Simulation summary

Formula & Symmetry & System & experiment & Theory & Remark & Result \\
\hline
lanthanum rhodium oxide (LaRhO$_3$) & Pnma & geometry: r2SCAN & band gap = 1.6 eV (perovskite, approximate value) & B3LYP & - & computed bandgap 2.46 eV \\
2H-MoSe$_2$ & P6$_3$/mmc & - & C33 = 54.9 GPa (femtosecond pump-probe), C44 = 18.8 GPa (single crystal, micro-Brillouin light scattering), C66 = 71 GPa (single crystal, micro-Brillouin light scattering) & PBE+D3 & - & C$_{33}$ 64.4 GPa; C$_{44}$ 22.0 GPa; C$_{66}$ 72.3 GPa \\
yttrium aluminum garnet (Y$_3$Al$_5$O$_{12}$) & - & - & refractive index = 1.823 (garnet, at 1064 nm) & HSE06+D3 & of the electrons alone, at long wavelengths & optical refractive index 1.82; double refraction 0.000 \\
NaCl-type YbAs & - & - & a = 5.698 Å (NaCl type) & r2SCAN meta-GGA & - & a-axis lattice constant 5.799 Å \\